Computed values

compound & symmetry & case & method & remark & maximum zone-center phonon frequency (no LO-TO splitting) [cm-1] & experiment \\
\hline
PtS$_2$ & P$\bar{3}$m1, #164 & - & LDA & without LO-TO splitting & 330 & PtS2 (P-3m1): highest zone-centre phonon 343 cm⁻¹ (film, Raman) \\
SrRu2NbO6 & Fm-3m & - & SevenNet-0 (machine-learned potential) & without LO-TO splitting & 736 & - \\
Pb$_4$SeS$_3$ & Pm$\bar{3}$m, #221 & +2.4% biaxial strain in the (001) plane & PBE & without LO-TO splitting & 108 & - \\
GaAlN$_2$ & R3m, #160 & - & PET-OMat-S (machine-learned potential) & without LO-TO splitting & 693 & - \\
Pd$_4$Co$_2$Si$_3$ & Amm2, #38 & - & PET-OMat-S (machine-learned potential) & without LO-TO splitting & 370 & - \\
Ga2PAs & P3m1 & - & PBE+D3(BJ) & without LO-TO splitting & 359 & - \\
Al4P3As & Amm2 & -3.6% biaxial strain in the (001) plane, other dimensions held & GFN1-xTB (tight binding) & without LO-TO splitting & 438 & - \\
LT-TiPtGe & - & +1% biaxial strain in the (111) plane & PBEsol & without LO-TO splitting & 245 & - \\
LuSiGeNbO$_8$ & I$\bar{4}$m2, #119 & at 4 GPa & PBE & without LO-TO splitting & 1024 & - \\
MgAuP & P$\bar{6}$2m, #189 & - & LDA & without LO-TO splitting & 329 & - \\
Zn$_2$SeTe & R$\bar{3}$m, #166 & - & MACE-MPA-0 (machine-learned potential) & without LO-TO splitting & 152 & - \\
SnMg$_3$Hf$_4$O$_{12}$ & Im$\bar{3}$, #204 & - & MACE-MPA-0 (machine-learned potential) & without LO-TO splitting & 733 & - \\